First-principles data

crystal	symmetry	case	experiment	theory	remark	result
Hg2NBr	R3m, No. 160	at 2 GPa	-	HSE06	-	calculated VBM–CBM gap 0.00 eV
ScTaO4	P-4m2	at 5 GPa	-	PBE	doubtful	electron effective mass 0.65 m_e
TaNb3As2P2	Cm, No. 8	-	-	TPSS	-	calculated VBM–CBM gap 0.00 eV
TaMoO4	P21/c, No. 14	-	-	LAK	-	mean density of states in a window of roughly ±0.4 eV centred on EF 0.411 states/eV per atom
NaAlTe2	I4/mcm	-1.5% biaxial strain in the (001) plane	-	GLLB-SC	doubtful	mh* (harmonic average over directions) 0.507 m_e
CrVF6Cl2	Fm-3m, No. 225	-	-	PBE	-	heat of formation -1.70 eV atom⁻¹
In3GaN3As	Pm, No. 6	-3.6% uniaxial strain along [100], other dimensions held	-	PBEsol	-	mean density of states in a window of roughly ±0.2 eV centred on EF 0.110 states/eV per atom; E_strain 15.90 meV/atom; uniaxial tensile stress (negative in compression) -8.276 GPa
FeAg	P4/mmm, No. 123	-	-	PBE	-	net spin moment 1.43 μB/atom
In2GaAlS6	P-6m2, No. 187	-	-	PBE+D3(BJ)	-	heat of formation -0.79 eV atom⁻¹
chalcopyrite CuGaSe2	I-42d	-	volume = 21.76 Å³/atom (293 K, diffraction)	WC	-	V/N 22.2 Å^3/atom
δ-H3AlO3	-	+2% biaxial strain in the (001) plane	-	PBEsol	-	calculated VBM–CBM gap 5.33 eV
PdAu	R-3m, No. 166	+3.6% biaxial strain in the (10-10) plane, other dimensions held	-	PBE	doubtful	mean density of states in a window of roughly ±0.2 eV centred on EF 0.708 states/eV per atom
TiTaMoAl	F-43m, No. 216	-	-	PBEsol	-	V/N 16.0 Å^3/atom
LiNbO3-type MgSiO3	-	-	MgSiO3 (enstatite, Pbca): formation enthalpy = -1545 kJ/mol (298 K)	revPBE	-	heat of formation -2.43 eV atom⁻¹
Ti3Ta3Al2C4	P-3m1, No. 164	-1.2% biaxial strain in the (0001) plane	-	PBE	-	V/N 12.9 Å^3/atom
BiPSTe2	R3m, No. 160	-	-	LDA	-	elastic stiffness coefficient c44 25.53 GPa; Poisson's ratio (Voigt–Reuss–Hill average) 0.247; longitudinal wave speed cL in a polycrystal 3.364 km/s; transverse acoustic velocity vT in polycrystalline form 1.950 km/s; Debye temperature from elastic wave velocities 217.6 K
cubic PbTiO3	Pm-3m	-	-	GLLB-SC	-	calculated VBM–CBM gap 3.03 eV
Sc4GaN5	I4/m, No. 87	-	-	MACE-MPA-0 (machine-learned potential)	-	lowest optical-branch frequency at the BZ center (negative for an imaginary mode) 79.04 1/cm
BAlN2	P3m1, No. 156	-	-	PBE	-	calculated VBM–CBM gap 4.25 eV
K2TaNbO6	P4mm	-	-	PBEsol	-	calculated Eg^dir 1.817 eV
MgHfTa2O8	C2, No. 5	+0.5% uniaxial strain along [001]	-	PBE	-	E_strain 0.266 meV/atom; uniaxial tensile stress (negative in compression) 1.593 GPa
high quartz (SiO2)	-	-1% uniaxial strain along [11-20]	unstrained SiO2 (P6222): volume = 13.23 Å³/atom (diffraction)	Vashishta (force field)	-	V/N 13.3 Å^3/atom
MgZn2O3	Cmc21	-1% biaxial strain in the (010) plane	-	PET-OMAD-S+D3(BJ) (machine-learned potential)	-	E_strain 1.243 meV/atom; mean in-plane stress σ∥ (positive = tensile) -1.683 GPa
Cs3Rb2Br2I3	I4/mmm, No. 139	+1.6% uniaxial strain along [001]	-	PET-OMAD-S (machine-learned potential)	-	E_strain 0.914 meV/atom; uniaxial tensile stress (negative in compression) 0.351 GPa